DFT results

## K₃Ta₂PbO₉ (potassium tantalum lead oxide) (P3̄m1)
HISS results
density of electronic states g(E) within roughly 0.4 eV on either side of the Fermi level: 0.392 states/eV per atom

## HfTiSSe3 (Pm), sheet, 3 layers
r²SCAN+D3(BJ) results
remark: doubtful
EA: 5.52 eV

## MoWCl₆Br₂ (Imm2)
rVV10 results
ΔEf: -1.01 eV/atom

## rutile-type CaCl₂
HSEsol results
calculated lowest direct band-gap energy E_dir: 6.697 eV
expt.: CaCl2 (Pnnm): band gap = 10.5 eV (single crystal, XPS and quantum yield)

## RbNaTeBr₆ (P312), neutral Rbᵢ, 27-atom supercell
PBEsol results
total spin magnetic moment of the cell: 1 Bohr magnetons
maximum spin magnetic moment on a single atom: 0.121 Bohr magnetons

## ordered W₀.₅Mo₀.₅S₂ (P6̄m2), Bi_S (next to 3 Mo), substituted fraction x = 1/16
HSE06+D3(BJ) results
remark: doubtful: the moment doesn't fit the electron count, so bands are partly filled on this k-mesh
calculated largest spacing between adjacent energy levels near the Fermi level: 0.882 eV
calculated gap between the highest occupied and lowest unoccupied levels: 0.000 eV
total spin magnetic moment of the cell: 0.500 Bohr magnetons
maximum spin magnetic moment on a single atom: 0.109 Bohr magnetons
expt.: undoped W0.5Mo0.5S2 (alloy, P63/mmc): band gap = 1.4 eV (photoluminescence at ambient conditions)

## In₂GaAlSb₄ (indium gallium aluminum antimonide) (Pm)
r²SCAN results
unit-cell parameter a: 7.782 Å
cell length b: 4.493 Å
unit cell dimension c: 14.92 Å

## NbWSe₃Te (P3m1), Br_Te (site 2 of 2), substituted fraction x = 1/6
rVV10 results
density of electronic states g(E) within roughly 0.4 eV on either side of the Fermi level: 0.466 states/eV per atom